[DFT (PBEsol)] VHfS4 (space group #7): volume = 17.4 Å³ per atom
[DFT-LDA] NiCo3Si2 (space group #11): volume = 10.1 Å³ per atom
[MS2] fcc Cu: volume = 11.3 Å³ per atom [lab value: volume = 11.81 Å³/atom (diffraction)]
[DFT (PBE)] LaSO (space group #64): volume = 19.7 Å³ per atom [lab value: volume = 19.43 Å³/atom (diffraction)]
[DFT (PBEsol)] FePtNi6 (space group Fm-3m): volume = 11.2 Å³ per atom
[MACE-MPA-0 (machine-learned potential)] ordered Sn0.5Ge0.25Si0.25O2 (space group #47): volume = 10.8 Å³ per atom
[DFT (PBE)] Sr4Fe2NiPtO12 (space group I4/mmm): volume = 11.9 Å³ per atom
[r2SCAN meta-GGA] Al2CuRu (space group #123): volume = 13.1 Å³ per atom
[DFT (PBEsol)] sulvanite-type TaCu3S4: volume = 20.0 Å³ per atom
[MACE-MPA-0 (machine-learned potential)] Ti2BiNaO6 (space group #146): volume = 12.1 Å³ per atom
[PET-OMat-S (machine-learned potential)] ZnCd2S2Se (space group #119): volume = 25.2 Å³ per atom
[PET-OMAD-S (machine-learned potential)] ordered Sn0.625Si0.375 (space group #215): volume = 28.8 Å³ per atom
[PBE+D3(BJ)] rhombohedral Bi2Se3: volume = 28.2 Å³ per atom [lab value: volume = 28.38 Å³/atom (diffraction)]
[DFT (PBEsol)] ordered In0.5Al0.5N (space group #166): volume = 10.4 Å³ per atom
[DFT (PBEsol)] ordered In0.5Ga0.5P0.25Sb0.75 (space group #8): volume = 29.1 Å³ per atom
[DFT (PBE)] Te3SeO12 (space group #2): volume = 11.9 Å³ per atom